{"formula": "α′-Ag₃In", "xc": "r2SCAN", "cell parameter a [Å]": 4.190, "crystallographic density Dx [g/cm^3]": 9.895, "average nearest-neighbor distance [Å]": 2.963, "average distance between Ag and its 12 nearest neighbours [Å]": 2.963, "experiment": "a = 4.144 Å (diffraction)"}
{"formula": "CeCoGeH", "sg": "P4/nmm", "xc": "r2SCAN", "cell parameter a [Å]": 3.970, "cell length c [Å]": 7.426, "crystallographic density Dx [g/cm^3]": 7.737, "average nearest-neighbor distance [Å]": 2.365, "average distance between Ge and its 4 nearest neighbours [Å]": 2.348, "experiment": "a = 4.04, c = 7.735 Å (diffraction)"}
{"formula": "ordered Cs₀.₇₅Rb₀.₂₅SnBi", "sg": "Cm, no. 8", "xc": "r2SCAN", "cell parameter a [Å]": 29.42, "b [Å]": 4.618, "cell length c [Å]": 7.961, "crystallographic density Dx [g/cm^3]": 5.725, "average nearest-neighbor distance [Å]": 3.291, "β (conventional cell) [°]": 105.7}
{"formula": "ordered Mg₀.₅Cd₀.₅Y₃Al₂", "sg": "P4/mmm, no. 123", "case": "2/2 SL", "xc": "r2SCAN", "remark": "doubtful: differences from other cells or methods may come from unequal k-meshes, smearings or other settings", "cell parameter a [Å]": 3.625, "cell length c [Å]": 44.70, "average distance between Mg and its 14 nearest neighbours [Å]": 3.439, "average distance between Cd and its 14 nearest neighbours [Å]": 3.413}
{"formula": "MgZrCo4", "sg": "F-43m", "xc": "PBEsol", "cell parameter a [Å]": 6.743, "crystallographic density Dx [g/cm^3]": 7.611, "average nearest-neighbor distance [Å]": 2.515, "average distance between Co and its 6 nearest neighbours [Å]": 2.384}
{"formula": "Sc₄RuCu₂Ga", "sg": "R3̄m, no. 166", "xc": "r2SCAN", "cell parameter a [Å]": 4.603, "cell length c [Å]": 22.66, "crystallographic density Dx [g/cm^3]": 5.724, "average nearest-neighbor distance [Å]": 2.768, "average distance between Cu and its 14 nearest neighbours [Å]": 3.011}
{"formula": "Ta₂VFe", "sg": "P4/mmm, no. 123", "xc": "PBEsol", "cell parameter a [Å]": 3.064, "cell length c [Å]": 6.173, "crystallographic density Dx [g/cm^3]": 13.43, "average nearest-neighbor distance [Å]": 2.650, "average distance between Fe and its 8 nearest neighbours [Å]": 2.641}
{"formula": "Ti₂PSe₂", "case": "ultrathin sheet, bilayer, one layer rotated by 180°, Se directly above P", "xc": "r2SCAN+D3(BJ)", "cell parameter a [Å]": 3.502, "average nearest-neighbor distance [Å]": 2.501, "geometric thickness (center to center of the outermost atoms) [Å]": 14.95, "distance between the centres of the two layers [Å]": 8.999}
{"formula": "MnRhCoGa", "sg": "F4̄3m, no. 216", "xc": "PBEsol", "cell parameter a [Å]": 5.822, "crystallographic density Dx [g/cm^3]": 9.641, "average nearest-neighbor distance [Å]": 2.521, "average distance between Ga and its 8 nearest neighbours [Å]": 2.521}
{"formula": "rock-salt scandium nitride", "sg": "Fm3̄m, no. 225", "xc": "r2SCAN", "cell parameter a [Å]": 4.510, "crystallographic density Dx [g/cm^3]": 4.269, "average nearest-neighbor distance [Å]": 2.255, "average distance between Sc and its 6 nearest neighbours [Å]": 2.255, "experiment": "a = 4.496 Å (face-centred cubic), density 4.21 g/cm³ (B1)"}
{"formula": "ScCoC₂", "sg": "Amm2, no. 38", "xc": "PBEsol", "cell parameter a [Å]": 3.204, "b [Å]": 4.424, "cell length c [Å]": 5.759, "crystallographic density Dx [g/cm^3]": 5.205, "average nearest-neighbor distance [Å]": 1.769, "average C nearest-neighbor distance [Å]": 1.372}
{"formula": "Hf₂InN", "sg": "R3̄m, no. 166", "xc": "r2SCAN", "cell parameter a [Å]": 3.219, "cell length c [Å]": 22.29, "crystallographic density Dx [g/cm^3]": 12.10, "average nearest-neighbor distance [Å]": 2.451, "average distance between Hf and its 3 nearest neighbours [Å]": 2.239}
{"formula": "Sb₂SSe₂", "case": "ultrathin sheet, bilayer, parallel stacking, Se over S", "xc": "HSE06+D3", "cell parameter a [Å]": 3.957, "average nearest-neighbor distance [Å]": 2.786, "geometric thickness (center to center of the outermost atoms) [Å]": 16.17, "distance between the centres of the two layers [Å]": 9.555}
{"formula": "CoIr₂PdGe₄", "sg": "Pm, no. 6", "xc": "r2SCAN", "cell parameter a [Å]": 5.518, "b [Å]": 3.495, "cell length c [Å]": 6.256, "crystallographic density Dx [g/cm^3]": 11.57, "average nearest-neighbor distance [Å]": 2.419, "β (conventional cell) [°]": 90.38}
{"formula": "LaAu₄Ag", "sg": "F4̄3m, no. 216", "xc": "r2SCAN", "cell parameter a [Å]": 7.893, "crystallographic density Dx [g/cm^3]": 13.97, "average nearest-neighbor distance [Å]": 2.939, "average distance between Ag and its 16 nearest neighbours [Å]": 3.307}
{"formula": "Ti₃GeN", "sg": "Cmcm, no. 63", "xc": "r2SCAN", "cell parameter a [Å]": 3.170, "b [Å]": 10.45, "cell length c [Å]": 8.068, "crystallographic density Dx [g/cm^3]": 5.724, "average nearest-neighbor distance [Å]": 2.194, "average distance between Ge and its 8 nearest neighbours [Å]": 2.642}